Simulation summary

We ran HSE06 on Ga substituting for Si in a sheet of SiS2 (6.25% Ga) (remark: doubtful: the run may have ended in a false, metastable or unconverged electronic or spin state) and found that its calculated widest gap near the Fermi level is 1.781 eV and its largest spin moment on one atom is 0.074 μB. When a Ga-on-Cd substitution in cadmium fluoride (CdF2) in P42/mnm (1 of 8 replaced) is calculated with r²SCAN+SOC, the calculated widest gap near the Fermi level is 3.322 eV and the calculated gap between filled and empty levels is 0.000 eV. As measured, undoped CdF2 (Fm-3m) has a band gap of 7.8 eV (an indirect gap, at an unstated temperature). When a neutral Sr vacancy in SrPb3Te4 in Cmmm (32-atom cell) is calculated with HSE06, the calculated widest gap near the Fermi level is 1.356 eV and the calculated gap between filled and empty levels is 0.000 eV. When a neutral Fe vacancy defect (site 1 of 2) in tavorite-type LiFeSO4F (supercell of 32 atoms) is calculated with HSE06, the calculated widest gap near the Fermi level is 1.804 eV, the calculated gap between filled and empty levels is 0.572 eV, the net spin moment of the cell is 6 μB and the largest spin moment on one atom is 4.143 μB. We ran PBEsol0 on a Sr-on-Mg substitution in geikielite (magnesium titanate) in R-3 (1 of 14 replaced) and found that its calculated widest gap near the Fermi level is 6.062 eV and its calculated gap between filled and empty levels is 6.062 eV. When undoped MgTiO3 (geikielite, R-3) is measured, the band gap is 3.7 eV. We ran PBEsol on a neutral Au interstitial in Cs2AuBr7 in I4/mmm (30-atom cell) (remark: doubtful: the cell, or its vacuum, may be too small for this result) and found that its calculated widest gap near the Fermi level is 0.568 eV. We ran r2SCAN on a neutral K vacancy defect in KAuS3 in C2/c (supercell of 30 atoms) and found that its calculated widest gap near the Fermi level is 1.818 eV and its calculated gap between filled and empty levels is 0.000 eV. We ran PBEsol on a neutral Al vacancy defect (site 4 of 4) in Ga3Al4P6As in R3m (supercell of 42 atoms) and found that its calculated widest gap near the Fermi level is 0.850 eV and its calculated gap between filled and empty levels is 0.000 eV. We ran HSE06 on an As-on-P substitution in Zn2SnSiP4 in I-4 (1 of 16 replaced) and found that its calculated widest gap near the Fermi level is 1.921 eV and its calculated gap between filled and empty levels is 1.921 eV. We ran rMS-RPBEl on a C-on-Si substitution (6-fold site) in Fe3Al2Si3 in P-1 (1 of 12 replaced) and found that its calculated widest gap near the Fermi level is 0.376 eV and its calculated gap between filled and empty levels is 0.376 eV. Experiment gives undoped Fe3Al2Si3 (P-1) a band gap of 0.18 eV (polycrystal, Arrhenius plot of resistivity). We ran HSE06 on Lu2ScAlO6 in C2/m and found that its calculated widest gap near the Fermi level is 5.556 eV and its calculated gap between filled and empty levels is 5.556 eV. When an Al-on-Hg substitution in HgZn3O4 in Pmn21 (1 of 4 replaced) is calculated with HSE06, the calculated widest gap near the Fermi level is 1.265 eV and the calculated gap between filled and empty levels is 0.000 eV. We ran HISS on a Rb-on-Ba substitution (6-fold site) in β-barium orthotitanate (1 of 8 replaced) and found that its calculated widest gap near the Fermi level is 3.202 eV, its calculated gap between filled and empty levels is 3.061 eV, its net spin moment of the cell is 1 μB and its largest spin moment on one atom is 0.634 μB. When a neutral Cd vacancy defect (site 4 of 5) in PbCd5S3Te3 in Cm (supercell of 36 atoms) is calculated with HSE06, the calculated widest gap near the Fermi level is 0.967 eV and the calculated gap between filled and empty levels is 0.000 eV. We ran HISS on alumina (Al2O3) in Pbcn and found that its calculated widest gap near the Fermi level is 9.057 eV and its calculated gap between filled and empty levels is 9.057 eV. Measurements on Al2O3 (R-3c) find a band gap of 8.8 eV. We ran HSE06 on a neutral Se-on-S antisite in Sr3SSe2 in P-3m1 (supercell of 24 atoms) and found that its calculated widest gap near the Fermi level is 3.107 eV and its calculated gap between filled and empty levels is 3.107 eV. We ran N12-SX on a neutral Zn self-interstitial in Zn5Se4Te in Imm2 (supercell of 30 atoms) and found that its calculated widest gap near the Fermi level is 1.163 eV and its calculated gap between filled and empty levels is 0.864 eV. When an As-on-Te substitution (site 2 of 3) in Ge7SSe3Te3 in Cm (1 of 12 replaced) is calculated with HSE06, the calculated widest gap near the Fermi level is 0.602 eV and the calculated gap between filled and empty levels is 0.000 eV. When a Se-on-S substitution in sulfur trioxide (SO3) in P21/c (1 of 8 replaced) is calculated with DD-RSH-CAM, the calculated widest gap near the Fermi level is 8.962 eV and the calculated gap between filled and empty levels is 8.962 eV. We ran HSE06 on a B-on-Al substitution (site 3 of 3) in In4GaAl3P8 in Pm (1 of 6 replaced) and found that its calculated widest gap near the Fermi level is 1.388 eV and its calculated gap between filled and empty levels is 1.388 eV. When a neutral Ca vacancy defect in BaCaZnS3 in Cmcm (supercell of 36 atoms) is calculated with rMS-RPBEl (remark: doubtful: the moment doesn't fit the electron count, so bands are partly filled on this k-mesh), the calculated widest gap near the Fermi level is 2.467 eV and the calculated gap between filled and empty levels is 0.000 eV. When Hg2TeBr3 in P21/c is calculated with HSE06+D3(BJ), the calculated widest gap near the Fermi level is 2.728 eV and the calculated gap between filled and empty levels is 2.728 eV. Experimentally, it has a band gap of 2.03 eV (optical absorption edge). We ran HSE06 on a neutral H interstitial in CdZnIn4O8 in R3m (28-atom cell) and found that its calculated widest gap near the Fermi level is 1.712 eV and its calculated gap between filled and empty levels is 0.000 eV. When a Bi-on-Sn substitution in Tl2CdSnCl6 in R3 (1 of 4 replaced) is calculated with r2SCAN (remark: doubtful: a missing or small moment may come from starting with too little spin, or none), the calculated widest gap near the Fermi level is 2.179 eV and the calculated gap between filled and empty levels is 0.000 eV. We ran HSE06 on SnSi5C6 in P-4m2 and found that its calculated widest gap near the Fermi level is 1.949 eV and its calculated gap between filled and empty levels is 1.949 eV. We ran HSEsol on a Zn-on-Ga substitution (site 1 of 2) in ScGa3Al2N6 in P-4m2 (1 of 12 replaced) (remark: doubtful) and found that its calculated widest gap near the Fermi level is 2.775 eV and its net spin moment of the cell is 1 μB. We ran r²SCAN+rVV10 on a neutral N vacancy defect (site 2 of 7) in Ga6AlN7 in Cm (supercell of 28 atoms) and found that its calculated widest gap near the Fermi level is 2.349 eV and its calculated gap between filled and empty levels is 0.000 eV. When a Se-on-O substitution in lithium niobite (LiNbO2) in P63/mmc (doped with 25% selenium) is calculated with r2SCAN, the calculated widest gap near the Fermi level is 0.975 eV and the calculated gap between filled and empty levels is 0.975 eV. We ran HSEsol on W substituting for Lu (site 2 of 2) in Lu2SiO5 in P21/c (1 in 8) and found that its calculated widest gap near the Fermi level is 2.835 eV, its calculated gap between filled and empty levels is 2.583 eV, its net spin moment of the cell is 3 μB and its largest spin moment on one atom is 1.701 μB. When undoped Lu2SiO5 (C2/c) is measured, the optical gap is 6.6 eV (8 K). When Pb6SSe3Te2 in P4mm is calculated with r2SCAN, the calculated widest gap near the Fermi level is 0.726 eV and the calculated gap between filled and empty levels is 0.726 eV. We ran rVV10+U on a Zn-on-In substitution in wolframite indium niobate (1 of 4 replaced) and found that its calculated widest gap near the Fermi level is 3.250 eV and its calculated gap between filled and empty levels is 0.000 eV. We ran HSE12s on In5AlP2As4 in P3m1 and found that its calculated widest gap near the Fermi level is 0.903 eV and its calculated gap between filled and empty levels is 0.903 eV.